DFT results

We ran HSE06 hybrid DFT on monoclinic ZnSiAsP (Cc, monoclinic) and found that its calculated band-gap energy is 1.8 eV. When rhombohedral AgSb15Si16Te48 (R3, rhombohedral) is calculated with HSE06 hybrid DFT, the calculated band-gap energy is 0.0 eV. When tetragonal Ag8MgZn15B8O32 (I-4, tetragonal) is calculated with r2SCANh, the calculated band-gap energy is 1.9 eV. We ran r2SCAN meta-GGA on Sr3CaS4 (Cmmm) and found that its calculated band-gap energy is 2.9 eV. When tetragonal Hg2SnSiP4 (I-4, tetragonal) is calculated with DD-r2SCANH with spin-orbit coupling, the calculated band-gap energy is 1.1 eV. When monoclinic RbAuI3 (C2/m, monoclinic) is calculated with HSE06 hybrid DFT, the calculated band-gap energy is 0.9 eV. As measured, it has a band gap of 1.11 eV (distorted double perovskite, monoclinic, powder absorption spectroscopy). When orthorhombic LaDyO3 (lanthanum dysprosium oxide) (Pnma, orthorhombic) is calculated with HSE06 hybrid DFT (remark: 4f levels left out), the calculated band-gap energy is 6.3 eV. When CaO (quicklime) (spin-paired calculation) is calculated with r2SCAN+U+rVV10, the calculated band-gap energy is 4.2 eV. When CaO (Fm-3m) is measured, the band gap is 7.0 eV. When tetragonal Y3Au2 (P4/mbm, tetragonal) is calculated with r2SCAN meta-GGA, the calculated band-gap energy is 0.0 eV. We ran DD-RSH-CAM with spin-orbit coupling on ZnInAsSe (R3m) and found that its calculated band-gap energy is 1.1 eV. When trigonal Eu2H3I (P-3m1, trigonal) is calculated with HSE06 hybrid DFT, the calculated band-gap energy is 1.3 eV. We ran r2SCAN meta-GGA on hexagonal Al4SiC4 (P63mc, hexagonal) and found that its calculated band-gap energy is 0.6 eV. Experiment gives it a band gap of 2.5 eV (hexagonal wurtzite-type Al4SiC4, phase modulated spectroscopic ellipsometry).